DFT results

According to PET-OMAD-S (machine-learned potential), ordered In0.2Al0.8P (space group I-4) has a bulk modulus K of 79 GPa.
At the SevenNet-0 (machine-learned potential) level, Ge2Sn5Si (space group Cmm2) (remark: without LO-TO splitting) shows a maximum zone-center phonon frequency (no LO-TO splitting) of 330 cm^-1.
According to HSE06, the iridium germanide Ir3Ge (space group I4/mcm) has a near-Fermi-level density of states (DOS, window half-width ≈ 0.4 eV) of 0.405 states/eV per atom, a modulus of rigidity (Hill average) of 137.8 GPa, an E_VRH of 361.8 GPa, an elastic constant C11 of 501.3 GPa, an elastic constant C12 of 228.4 GPa and an elastic constant C13 of 226.7 GPa.
At the PBEsol level, ordered Mg0.8Hg0.2O (space group I4/m) shows a static relative permittivity of 24.
According to PBEsol, Mo4Ir3Rh (space group I4/mmm) has a volume of 14 Å³ per atom.
At the HSE06 level, the indium gallium arsenide InGa5As6 (space group P3m1) shows a volume of 24 Å³ per atom.
At the HSE06 level, intermetallic Ta5Mo (space group C2/m) shows a Debye temperature from elastic constants of 287.7 K.
At the MACE-MPA-0 (machine-learned potential) level, ordered Cd0.2Zn0.8O (space group I4/mmm) shows a lowest optical-branch frequency at the BZ center (negative for an imaginary mode) of 68.04 cm^-1.
At the PBEsol level, wurtzite GaN (space group P63mc) (remark: without LO-TO splitting) shows a maximum zone-center phonon frequency (no LO-TO splitting) of 678 cm^-1. When GaN (P63mc) is measured, the highest zone-centre phonon is 692 cm⁻¹ (300 K, inelastic x-ray scattering).
According to HSE06, the lanthanum gold selenide LaAuSe2 (space group Pnnm) (-4.5% (010) biaxial strain, out-of-plane dimension fixed) (remark: without LO-TO splitting) has a maximum zone-center phonon frequency (no LO-TO splitting) of 232 cm^-1.
According to PBEsol, cesium silver bismuth chloride double perovskite (space group Fm-3m) has a ΔH_f of -1.4 eV/atom.
According to r²SCAN, Hf3TaCN3 (space group Pm-3m) has a lowest optical-branch frequency at the BZ center (negative for an imaginary mode) of 121.2 cm^-1.
At the PBEsol level, the beryllium zinc telluride BeZn2Te3 (space group P3m1) shows a volume of 26 Å³ per atom.
At the HSE06 level, intermetallic LaScNi2Sn2 (space group P-3m1) (P = 3 GPa) shows a near-Fermi-level density of states (DOS, window half-width ≈ 0.2 eV) of 0.304 states/eV per atom.
According to HSE06, Ba2NiCu (space group Amm2) has a near-Fermi-level density of states (DOS, window half-width ≈ 0.2 eV) of 0.636 states/eV per atom and an average electron speed at the Fermi level of 4.207 10⁵ m/s.
According to HSE12, HfCuZn2 (space group F-43m) has a volume of 15 Å³ per atom.
At the PBEsol level, In6AlAs6Sb (space group R3m) (at 1 GPa) shows a lowest optical-branch frequency at the BZ center (negative for an imaginary mode) of 22.68 cm^-1.
According to rev-vdW-DF2, Ti2NbB2 (space group P4/mbm) has a theoretical VBM–CBM gap of 0.0 eV.
At the HSE06 level, ordered MgS0.8Te0.2 (space group I-4m2) shows a theoretical minimum direct band gap of 2.839 eV.
According to LDA, cubic tetranickel nitride ((001)-plane biaxial strain: -1.2%) has a near-Fermi-level density of states (DOS, window half-width ≈ 0.2 eV) of 1.627 states/eV per atom, a spin polarization near the Fermi level of -44.23 % and a largest single-site spin moment (m_max) of 0.599 μ_B.
According to PET-OMat-S (machine-learned potential), Mn2GeS4 (space group I-42m) (remark: doubtful: it relaxed to a cell whose proportions differ from the given one's by over 8%) has a volume of 24 Å³ per atom. Experimentally, Mn2GeS4 (Pnma) has a volume of 20.55 Å³/atom (diffraction).
At the LDA level, CdGa2SiO6 (space group P-3m1) shows an electron band mass of 0.25 m0.
According to HSE12s, Cu2CdSnS2Te2 (space group Fmm2) (P = 2 GPa) has a theoretical minimum direct band gap of 0.689 eV.
At the AM05 level, silver aluminum sulfide (space group R-3m) shows a volume of 19 Å³ per atom. Measurements on AgAlS2 (P3m1) find a volume of 18.14 Å³/atom (diffraction).